Calculated properties

r2SCAN+U predicts that tetragonal Mg4Ni2SiO8 (space group No. 139) has a formation enthalpy of -2.58 eV per atom.
Measurements on BP (F-43m) find a formation enthalpy of -115 kJ/mol (give or take 0.024, from β-rhombohedral boron and white phosphorus, at 298 K, by fluorine combustion calorimetry). r2SCAN gives zinc-blende BP (space group F-43m) a formation enthalpy of -0.48 eV per atom.
r2SCAN+rVV10 gives NiScGa2S5 (space group P3m1) a formation enthalpy of -1.10 eV per atom.
r2SCAN gives tetragonal Ta3Pt4C (tantalum platinum carbide) (space group No. 99) a formation enthalpy of -0.72 eV per atom.
r2SCAN gives orthorhombic Sr2InF7 (strontium indium fluoride) (space group No. 62) a formation enthalpy of -3.65 eV per atom.
HSE06+D3 gives Ge5Se4S (space group C2/m) a formation enthalpy of -0.26 eV per atom.
vdW-DF-cx gives PdS2O7 (space group I4/m) a formation enthalpy of -1.02 eV per atom.
r2SCAN+rVV10 predicts that monoclinic GeV2Se5 (space group No. 6) has a formation enthalpy of -0.66 eV per atom.
r2SCAN predicts that tetragonal MgHgZn2S4 (magnesium mercury zinc sulfide) (space group No. 82) has a formation enthalpy of -0.95 eV per atom.
r2SCAN+rVV10 predicts that monoclinic BiP2O6F (space group No. 4) has a formation enthalpy of -2.22 eV per atom.
r2SCAN predicts that triclinic MgNpTiO6 (magnesium neptunium titanium oxide) (space group No. 2) has a formation enthalpy of -3.12 eV per atom.
r2SCAN predicts that monoclinic ZnGa2SiN4 (space group No. 7) has a formation enthalpy of -0.79 eV per atom.
r2SCAN predicts that tetragonal YCu3Ge2 (yttrium copper germanide) (space group No. 129) has a formation enthalpy of -0.45 eV per atom.
r2SCAN gives Ag2HfIrO5 (space group C2/m) a formation enthalpy of -1.46 eV per atom.
r2SCAN+U gives triclinic NiIn2GeO6 (space group No. 1) a formation enthalpy of -1.76 eV per atom.
r2SCAN+rVV10 gives triclinic ScTaO3S (space group No. 2) a formation enthalpy of -2.95 eV per atom.
r2SCAN gives HoMnFeGaC (space group C2/m) a formation enthalpy of -0.33 eV per atom.
HSE06 predicts that hexagonal CsVF3 (cesium vanadium fluoride) (space group No. 194) has a formation enthalpy of -3.09 eV per atom.
r2SCAN+rVV10 predicts that trigonal ZnMnCrTe3 (zinc manganese chromium telluride) (space group No. 156) has a formation enthalpy of -0.46 eV per atom.
HSE06 gives KCaZnTa2N5 (space group Cc) a formation enthalpy of -0.89 eV per atom.
r2SCAN+rVV10 predicts that monoclinic NiCr2Se4 (nickel chromium selenide) (space group No. 12) has a formation enthalpy of -0.70 eV per atom.
r2SCAN gives orthorhombic CoIn2AlO6 (cobalt indium aluminum oxide) (space group No. 38) a formation enthalpy of -2.01 eV per atom.
r2SCAN gives SrIn2ZrN4 (space group I-42m) a formation enthalpy of -0.69 eV per atom.
r2SCAN+rVV10 predicts that monoclinic V3As2Se3 (space group No. 12) has a formation enthalpy of -0.72 eV per atom.